DFT results

crystal	space group	system	method	remark	result	measured
TiVC2	I41/amd	spin-orbit: if heavy	r2SCAN	-	logarithmic average phonon frequency ω_log in r2SCAN, including any spin-orbit correction 33.0 meV; defect-free London length λL calculated with r2SCAN, including the spin-orbit correction if any 52 nm; intrinsic coherence length ξ0 (r²SCAN, SOC-corrected where applicable) 108 nm; relative spread of the superconducting gap over the Fermi surface (r2SCAN, with any SOC correction) 45 %; λep⟨(ħω)²⟩ in r²SCAN, including any correction for spin–orbit coupling 1091 meV²	-
RbCuMg3Te4	C2/m	-	HSEsol	-	heat of formation -0.9 eV/atom	-
TaO(AsO4)	C2	-	r2SCAN, for one domain at 0 K	-	absolute value of the piezoelectric charge constant d33 along the c axis 0.0 pC/N	-
copper(I) chromite	R-3m	temperature: 300	Boltzmann equation in the hybrid HSE06	without scattering by spins	direction-averaged lattice thermal conductivity κ_lat at 300 K from the HSE06 phonon BTE 83.56 W/(m K); lowest directional lattice thermal conductivity at 300 K from the Boltzmann transport equation with HSE06 77.98 W/(m K); lattice thermal conductivity anisotropy ratio κ_max/κ_min at 300 K (BTE, HSE06) 1.21	thermal conductivity = 5.5 W/(m K) (polycrystal, 300 K)
Li4W3O8	R3m	-	PBEsol	-	total magnetic moment per atom 0.0 μB/atom	-
CaTiO2	P-6m2	-	r2SCAN+U	-	heat of formation -2.8 eV/atom	-
Bi2TeS2	R3m	-	r2SCAN+rVV10	-	lattice thermal conductivity along the a axis at 300 K from the Boltzmann transport equation with r2SCAN 2.11 W/(m K); κL along b at 300 K (r2SCAN, phonon BTE) 2.11 W/(m K); lattice contribution to the c-axis thermal conductivity at 300 K from Boltzmann transport theory at the r2SCAN level 0.82 W/(m K); MFP below which phonons contribute 50% of κ_lat at 300 K (r²SCAN, BTE) 41.1 nm; r2SCAN-BTE orientationally averaged lattice thermal conductivity at 300 K in the isotopically pure limit 1.68 W/(m K); 4ph scattering rate Γ_4ph normalised by the total rate for heat-carrying modes at 300 K (BTE with r2SCAN force constants) 8.0 %	-
Ta2IrB2	P4/mbm	-	r2SCAN	-	total magnetic moment per atom 0.0 μB/atom	-
Y9Sn4S10	Cmmm	-	r2SCAN	-	heat of formation -1.9 eV/atom	-
Rb4RuF6	R-3c	-	r2SCAN	-	low-frequency dielectric constant 6	-
Ca4In2N	I41/amd	-	PBEsol	-	volumetric mass density 3.97 g/cm³; total DOS at the Fermi energy 0.33 per eV per atom	Ca4In2N (tetragonal): density = 3.82 g/cm³ (X-ray density from lattice parameters)
Pa3Tc2PdSn3	P-62m	-	r2SCAN	-	rigidity modulus 43 GPa; modulus of elasticity 116 GPa	-